HfZrTiN3 (Imm2) by GGA-PBEsol => a 3.137 Å, unit-cell parameter b 4.437 Å, unit cell dimension c 9.399 Å, theoretical density 9.130 g/cm³, mean nearest-neighbour distance 2.188 Å, smallest interatomic separation 2.178 Å
tetragonal TiPbO3, N at the O position (2-fold site), 1 in 18 by GGA-PBE => a 3.829 Å, unit cell dimension c 4.831 Å, average distance from the dopant site to its 2 nearest neighbors 2.031 Å, atomic volume change ΔΩ/Ω0 0.782 %
AgNi (No. 166) by GGA-PBEsol => a 2.690 Å, unit cell dimension c 12.96 Å, theoretical density 10.22 g/cm³, mean nearest-neighbour distance 2.660 Å, smallest interatomic separation 2.660 Å
W4S5Se3 (No. 6) by PBE+D3(BJ) => a 5.536 Å, unit-cell parameter b 3.198 Å, unit cell dimension c 12.39 Å
Cd2MgS3 (No. 119), Sb at the S position (next to 4 Cd), 1 in 15 by GGA-PBE => a 4.161 Å, unit cell dimension c 17.76 Å, average distance from the dopant site to its 4 nearest neighbors 2.777 Å, atomic volume change ΔΩ/Ω0 2.382 %
ZnCu2SiSe4 (No. 82) by r²SCAN => a 5.562 Å, unit cell dimension c 10.93 Å
Ga2Al2As3Bi (No. 6), Cd at the Al position (next to 3 As and 1 Bi), 12.5% Cd by GGA-PBE => a 7.351 Å, unit-cell parameter b 4.148 Å, unit cell dimension c 7.352 Å, average distance from the dopant site to its 4 nearest neighbors 2.684 Å, atomic volume change ΔΩ/Ω0 0.927 %
Co2ThSi2 (No. 139), Ga at the Si position, 1 in 10 by GGA-PBEsol => a 3.997 Å, unit cell dimension c 9.602 Å, average distance from the dopant site to its 5 nearest neighbors 2.417 Å, atomic volume change ΔΩ/Ω0 0.646 %
wurtzite-derived MoZn3N4 by r²SCAN => a 6.506 Å, unit-cell parameter b 5.631 Å, unit cell dimension c 5.304 Å, theoretical density 5.950 g/cm³, mean nearest-neighbour distance 1.925 Å, mean Mo–neighbor distance (4 nearest neighbors) 1.869 Å [lab value: a = 6.549, b = 5.673, c = 5.311 Å (295 K, diffraction, on the paper's own axes)]
Ti4O5 (No. 87) by GGA-PBE => a 6.635 Å, unit cell dimension c 4.173 Å, theoretical density 4.906 g/cm³, mean nearest-neighbour distance 2.046 Å, smallest interatomic separation 2.014 Å [lab value: a = 6.594 Å (ordered tetragonal superstructure, long annealed at 700 and 400 C)]
WMoSe3Te (P3m1) by rev-vdW-DF2 => a 3.359 Å, unit cell dimension c 26.60 Å
NiZr2As2 (No. 194), Sc at the Zr position, 25% Sc by GGA-PBEsol => a 3.915 Å, unit cell dimension c 12.92 Å, average distance from the dopant site to its 9 nearest neighbors 2.828 Å, atomic volume change ΔΩ/Ω0 0.228 %
Ge2BiSbTe5 (R3m), As substituting for Te (site 4 of 5), 5% As by rev-vdW-DF2 => a 4.226 Å, unit cell dimension c 53.82 Å, average distance from the dopant site to its 3 nearest neighbors 2.774 Å, atomic volume change ΔΩ/Ω0 -1.412 %
Cd2SeTe (No. 156), P at the Te position, 1 in 9 by GGA-PBE => a 4.490 Å, unit cell dimension c 7.422 Å, average distance from the dopant site to its 4 nearest neighbors 2.527 Å, atomic volume change ΔΩ/Ω0 -2.066 %
PtNbS4, two-dimensional crystal by GGA-PBE => a 3.528 Å, unit-cell parameter b 6.036 Å, mean nearest-neighbour distance 2.435 Å, thickness between the outermost atoms 2.854 Å, mean Pt–neighbor distance (6 nearest neighbors) 2.429 Å
AlGaIn2O6 (No. 187) by r²SCAN => a 3.293 Å, unit cell dimension c 11.97 Å